Calculated properties

When CdHg2MgTe4 (I-4) is calculated with hybrid DFT (HSE06), the theoretical band gap Eg is 1.2 eV.

We ran DFT (PBEsol) on tetragonal AlSb (P4_2/mnm) (-1% uniaxial strain along [110]) and found that its strain energy is 0.456 meV/atom and its uniaxial normal stress (compression negative) is -0.449 GPa.

When trigonal PbGe6Si (P3m1) is calculated with MS2, the formation energy per atom is 0.2 eV atom⁻¹.

When YScGeO5 (C2/c) is calculated with DFT (r2SCAN), the theoretical band gap Eg is 4.3 eV.

When triclinic GaPOS3 (P1) is calculated with DFT (r2SCAN), the volume is 21 Å3/atom.

We ran r²SCAN+SOC on BaSrCu2Sb2 (Imm2) (remark: doubtful: it includes the strain energy of another functional's geometry) and found that its alloy formation enthalpy from the P63/mmc parent compounds BaCuSb and SrCuSb is 9.510 meV/atom.

When orthorhombic Ca2PF (Pmmn) (+3% biaxial strain in the (001) plane, other dimensions held) is calculated with GW (G₀W₀@HSE06), the theoretical band gap Eg is 2.6 eV.

Experiment gives HfSi (Pnma) a volume of 16.97 Å³/atom (diffraction). When FeB-type HfSi (Pnma) is calculated with SevenNet-l3i5 (machine-learned potential), the volume is 17 Å3/atom.

When trigonal AsSCl (P3m1) (on the lattice of SbSCl) is calculated with HSE06+D3(BJ) (remark: without LO-TO splitting), the ω_max(Γ) is 295 cm^-1.

We ran DFT-LDA on Cs2SeF2BrCl3 (Fmm2) and found that its formation energy per atom is -1.7 eV atom⁻¹.

When orthorhombic H5NCl2 (Imm2) (at 8 GPa) is calculated with rVV10, the volume is 11 Å3/atom.

We ran DFT (r2SCAN) on tetragonal Ru2Ir3Ag (P4/mmm) and found that its formation energy per atom is 0.1 eV atom⁻¹.

When KNaLiVS4 (I-4) is calculated with SevenNet-l3i5 (machine-learned potential), the volume is 25 Å3/atom.

We ran hybrid DFT (HSE06) on tetragonal Mg5Se2Te3 (I-4m2) and found that its C33 is 49.77 GPa, its C44 is 20.42 GPa, its Poisson's ratio (Hill) is 0.341, its aggregate compressional wave velocity VP is 4.113 km/s, its S-wave velocity of the polycrystalline material is 2.020 km/s and its Debye temperature derived from elastic moduli is 215.9 K.

When triclinic KYIn2I3Cl3 (P1) is calculated with BEEF-vdW (remark: doubtful: the cell and its end members may not have kept one structure), the alloy formation enthalpy from the R3 parent compounds KYIn2Cl6 and KYIn2I6 is 1.330 meV/atom.

We ran MVS on Hg2Cd2SeTe3 (Fmm2) and found that its theoretical Eg (direct) is 1.405 eV.